Simulation summary

Crystal; Symmetry; System; Theory; Remark; Result; expt.
PbTi4O9; C2; -; DFT-PBEsol; -; electron effective mass 3.89 electron masses; -
LiNbCl6; R-3; -; DFT (LDA); -; hole mass (harmonic mean over directions) 1.346 m_e; -
Hf3S5Te; P3m1; biaxial ε∥ = +3.6%, (0001) plane; vdW-DF-cx; -; calculated band gap 0.00 eV; -
C14 TaCo2; P63/mmc; +1.5% uniaxial strain along [11-20]; EAM (force field); -; volume 13.1 Å³ per atom; unstrained TaCo2 (Fd-3m): volume = 12.59 Å³/atom (diffraction)
C14H8N2Se3; Pca21; under 2 GPa pressure; rVV10; -; volume 10.9 Å³ per atom; C14H8N2Se3 (Pca21) at ambient pressure: volume = 12.67 Å³/atom (296 K, diffraction)
Sn2ZrHf2Se10; P-3m1; -; PET-MAD-S 1.6+D3(BJ) (machine-learned potential); -; volume 25.7 Å³ per atom; -
C16H4F6P2Se2; P-1; under 6 GPa pressure; optB88-vdW; -; hole mass (harmonic mean over directions) 1.414 m_e; -
NbLaCa2O6; P21/c; under uniaxial strain of +1% in the [001] direction; DFT-PBEsol; -; volume 13.8 Å³ per atom; -
MoW4TaN6; P-6m2; biaxial ε∥ = +3%, (11-20) plane; PET-MAD-S 1.6 (machine-learned potential); -; "energy relative to the unstrained cell 32.03 meV/atom; mean in-plane stress, positive in tension 16.17 GPa"; -
CHF3; P63; under 8 GPa pressure; r²SCAN+D3(BJ); doubtful; hole mass (harmonic mean over directions) 8.602 m_e; -
MnTaGe; P-62m; -; DFT-r2SCAN; -; magnetic moment 0.89 μB per atom; -
NaBH4; Cmcm; -; DFT (LDA); -; formation energy -0.42 eV per atom; NaBH4 (I, Fm-3m): formation enthalpy = -43.82 kcal/mol
SnMgPSb; I212121; keeping the MgSnPAs lattice; TPSS; -; calculated band gap 0.65 eV; -
ZrSn2Se5Te; P3m1; keeping the Sn2TiSe5Te lattice; LDA+SOC; -; density of states within about 0.2 eV of the Fermi level 0.182 states/eV per atom; -
Rh2Pd3; R-3m; at 2 GPa; WC; -; density of states within about 0.2 eV of the Fermi level 1.739 states/eV per atom; -
GaFeV2; Ama2; -; TASK; -; density of states within about 0.2 eV of the Fermi level 0.576 states/eV per atom; -